Computed values

v2-sregTM predicts that AgAlSe2 [Ibam] has a calculated smallest direct gap of 2.104 eV. Experimentally, AgAlSe2 (I-42d) has a band gap of 2.55 eV. DFT (r2SCAN) gives LaGe3 [P63/mmc] (on the lattice of EuGe3) a calculated band gap of 0.0 eV. mBEEF gives Cu7Pt2 [P-31m] a calculated band gap of 0.0 eV. PET-OMAD-S (machine-learned potential) predicts that Sn2TaTi3 [P-3m1] has a shear modulus (Hill average) of 50.76 GPa, a Young's modulus (Hill average) of 134.9 GPa, an elastic constant C11 of 215.5 GPa, an elastic constant C12 of 116.1 GPa, an elastic constant C13 of 67.38 GPa and an elastic constant C33 of 253.5 GPa. DFT (r2SCAN) predicts that TlScS2 [R-3m] (remark: without LO-TO splitting) has a highest zone-center phonon of 313 cm-1. PET-OMAD-S (machine-learned potential) gives NbVRu3Si2 [R3m] a bulk modulus of 228 GPa. hybrid DFT (HSE06) gives zinc telluride (ZnTe) [P6422] (at 6 GPa) a calculated smallest direct gap of 1.843 eV and a hole mass (harmonic mean over directions) of 0.307 m_e. Experiment gives ZnTe (zinc blende, F-43m) at ambient pressure a hole mass of 0.6 m_e (single value). Experiment gives ZnTe (zincblende, F-43m) at ambient pressure a band gap of 2.3 eV. DFT (r2SCAN) gives GaAlNSb [Cm] (Cm order with 58% unlike pairs) a formation energy of -0.3 eV/atom. DFT (r2SCAN) gives CrTl [Fd-3m] a volume of 22 Å³/atom. DFT (PBEsol) predicts that Al4Fe2IrRh [P4/mmm] has a density of states within about 0.2 eV of the Fermi level of 0.734 states/eV per atom. SevenNet-0 (machine-learned potential) gives ZrTi2SrO6 [P4/mmm] (remark: without LO-TO splitting) a highest zone-center phonon of 737 cm-1. LDA+U+SOC predicts that a nanosheet of americium oxybromide (AmOBr) (+0.75% biaxial strain in its plane) has an ionization potential of 6.4 eV. SCAN+rVV10 predicts that V3NbCo2 [P4/mmm] has a density of states within about 0.2 eV of the Fermi level of 0.935 states/eV per atom, a spin polarisation near the Fermi level of 28.46 % and a largest spin moment on one atom of 1.444 μB. hybrid DFT (HSE06) predicts that NbPd6Cu [Amm2] has a calculated band gap of 0.0 eV. DFT (r2SCAN) gives CuPt3Ge6 [R-3m] (+2% uniaxial strain along [0001]) a density of states within about 0.2 eV of the Fermi level of 0.322 states/eV per atom, an energy relative to the unstrained cell of 3.486 meV/atom and a uniaxial stress, positive in tension of 3.176 GPa. DFT (PBEsol) predicts that ordered In0.625Ga0.25Al0.125N [P3m1] has a volume of 14 Å³/atom.